How well do first-principles methods describe C3H6Cl6Si3 (P-1)?

### Volume
| source | value | notes |
|---|---|---|
| r2SCAN+D3(BJ) | 16.83 Å³/atom | calculated |
| PET-OMat-S+D3(BJ) (machine-learned potential) | 16.8 Å³/atom | calculated |
| HSE06+D3(BJ) | 16.72 Å³/atom | calculated |
| rVV10 | 16.49 Å³/atom | calculated |
| r2SCAN+D3(BJ)-ATM | 17.05 Å³/atom | calculated |
| measured | 17.37 Å³/atom | 293 K, diffraction |